Calculated properties

RhPd4Zn5 in P4/mmm, no. 123, uniaxial strain ε = +1% along [001]
functional: r²SCAN
average volume per atom: 13.9 Å³ per atom

Hf8Ir4As3P in Cm
functional: HSE06
remark: doubtful: it includes the strain energy of another functional's geometry
formation energy from the elements: -1.12 eV/atom

Y4HfAu5 in P4/mmm, no. 123
functional: r²SCAN
remark: doubtful
N(E) within ~0.2 eV of E_F: 0.730 states/eV per atom

CaZrTeO6 in P312
functional: PBEsol
formation energy from the elements: -2.42 eV/atom

MgZrPd2 in Fm-3m, no. 225
functional: PBEsol
average volume per atom: 17.0 Å³ per atom

SrAg2S2 in I41/amd
functional: LAK
electron effective mass m*: 0.30 m_0

Mn2Ge in P-62m
functional: MACE-MPA-0 (machine-learned potential)
remark: doubtful: it relaxed to a cell whose proportions differ from the given one's by over 8%
C44: 84.55 GPa
Poisson's ratio (Voigt–Reuss–Hill average): 0.283
polycrystalline longitudinal elastic wave velocity v_l: 4.725 km/s
speed of sound (shear waves, polycrystal): 2.597 km/s
elastic Debye temperature θ_D: 361.2 K

HfTiSiGe in P21/m, no. 11
functional: CHGNet 0.3.0 (machine-learned potential)
average volume per atom: 16.7 Å³ per atom

Au6InGe in Cmmm, no. 65
functional: MACE-MPA-0 (machine-learned potential)
average volume per atom: 19.1 Å³ per atom

ZrTa3C3Si in R3m
functional: MACE-MPA-0 (machine-learned potential)
remark: without LO-TO splitting
top zone-centre optical mode: 615 1/cm

Pb2TiSiO6 in P4/mmm, no. 123
functional: MACE-MPA-0 (machine-learned potential)
lowest optical-branch frequency at the BZ center (negative for an imaginary mode): -314.9 1/cm

ZrFeH in Pmma, no. 51
functional: r²SCAN
formation energy from the elements: -0.23 eV/atom

Cs2InCl5 in P4/mmm, no. 123, uniaxial strain ε = +0.5% along [100]
functional: r²SCAN
remark: doubtful
hole effective mass (harmonic mean over directions): 1.799 m_0

Y2S3 in P21/m, no. 11
functional: PBEsol
elastic Debye temperature θ_D: 320.2 K

AgHgSI in Pmma, no. 51, +1.6% equibiaxial strain in (001)
functional: SCAN
remark: doubtful
hole effective mass (harmonic mean over directions): 1.435 m_0

Nb3C4 in Immm, no. 71, with the lattice vectors of Nb3B4
functional: PBEsol
N(E) within ~0.2 eV of E_F: 0.408 states/eV per atom

AgCu5 in P2/m, no. 10
functional: r²SCAN
N(E) within ~0.2 eV of E_F: 0.267 states/eV per atom
shear modulus (VRH average): 44.17 GPa
Hill Young's modulus E_H: 120.5 GPa
Poisson's ratio (Voigt–Reuss–Hill average): 0.364
polycrystalline longitudinal elastic wave velocity v_l: 4.682 km/s
speed of sound (shear waves, polycrystal): 2.164 km/s

C4OS5 in Pc, no. 7, at p = 2 GPa
functional: r²SCAN+D4
average volume per atom: 16.2 Å³ per atom
measured: C4OS5 (Pc) at ambient pressure: volume = 18.66 Å³/atom (294 K, diffraction)

C3H9ClSn in P21/m, no. 11, at p = 4 GPa
functional: HSE06+D3
theoretical energy gap: 6.33 eV

Nb2Pd4InGa in Pmmm, no. 47, strained +4.5% in shear between [001] and [100]
functional: HSE06
theoretical energy gap: 0.00 eV

TaRhCu2 in Pmmn, no. 59
functional: SevenNet-l3i5 (machine-learned potential)
compression modulus: 186 GPa

Mg2Cd3ZnO6 in P2/m, no. 10, uniaxial strain ε = -1.5% along [010]
functional: r²SCAN
average volume per atom: 11.8 Å³ per atom

CsPCl6 in F-43m, no. 216
functional: r²SCAN
Poisson's ratio (Voigt–Reuss–Hill average): 0.340
polycrystalline longitudinal elastic wave velocity v_l: 1.973 km/s
speed of sound (shear waves, polycrystal): 0.972 km/s
elastic Debye temperature θ_D: 100.9 K

Sr2RuSnO6 in P4/mmm
functional: HSE06
theoretical energy gap: 0.00 eV

CH4N2Se in P4/nmm
functional: rev-vdW-DF2
shear modulus (VRH average): 8.53 GPa
Hill Young's modulus E_H: 22.46 GPa
C11: 27.73 GPa
C12: 10.59 GPa
C13: 17.26 GPa

karelianite (V2O3)
functional: HSE03
max. atomic spin moment m_s: 1.897 μB
measured: ordered moment = 1.2 μB (for V)

Cd5Hg3S8 in P3m1, +1.6% biaxial strain in the (11-20) plane
functional: PET-OMat-S+D3(BJ) (machine-learned potential)
strain-induced change in total energy: 2.936 meV/atom
mean biaxial stress (tension positive): 1.183 GPa

In2GaBNP3 in P1, no. 1, -1% equibiaxial strain in (010)
functional: HSE06
average volume per atom: 17.2 Å³ per atom

CsTcF6 in R-3m, no. 166, -3% equibiaxial strain in (0001)
functional: r²SCAN
average volume per atom: 17.4 Å³ per atom

In3AlP3As in Cm, +2.4% biaxial strain in the (010) plane, other dimensions held
functional: HSE06@PBE
theoretical energy gap: 1.16 eV

V2Ti2O7 in Fd-3m, no. 227, with the lattice vectors of Al2Ti2O7
functional: PBEsol
N(E) within ~0.4 eV of E_F: 0.439 states/eV per atom
spin polarization P close to the Fermi level: 79.09 %

TiNiGe in P-62m, no. 189
functional: revTPSS
N(E) within ~0.2 eV of E_F: 0.648 states/eV per atom